First-principles data

At the PBEsol level, Sb (Pm-3m) shows a V/N of 29 Å³/atom. As measured, it has a volume of 31.55 Å³/atom (diffraction). At the PBE level, InGaAsSb (#160) shows a V/N of 30 Å³/atom. At the PBEsol level, MoBiCrSb₃ (#6) (uniaxially strained by +2.4% along [100]) shows a V/N of 23 Å³/atom. At the MEAM (force field) level, Rh shows a V/N of 14 Å³/atom. When it is measured, the volume is 13.75 Å³/atom (diffraction). According to PBE, CaCl₂ (#225) has a V/N of 26 Å³/atom. Measurements on CaCl2 (Pnnm) find a volume of 28.09 Å³/atom (diffraction). At the PET-MAD-S 1.6 (machine-learned potential) level, ordered Ba₀.₅Sr₀.₅Cl₂ (#123) shows a V/N of 31 Å³/atom. At the PET-OMat-S (machine-learned potential) level, AgTe (#216) shows a V/N of 32 Å³/atom. Measurements on AgTe (Pnma) find a volume of 25.74 Å³/atom (diffraction). At the PBE level, Al₂GaN₃ (#8) (uniaxially strained by -3.6% along [100]) shows a V/N of 11 Å³/atom. At the PET-OMat-S (machine-learned potential) level, ordered In₀.₃₇₅Al₀.₆₂₅N (#156) shows a V/N of 13 Å³/atom. According to PBEsol, TiZrHf₂O₈ (#111) has a V/N of 11 Å³/atom. According to PET-OMat-S (machine-learned potential), Ni₅Co₅HfCa (#35) has a V/N of 13 Å³/atom. According to PBE+D3(BJ), HfZrS2Se2 (Cm) (+2.25% uniaxial strain along [001]) has a V/N of 23 Å³/atom.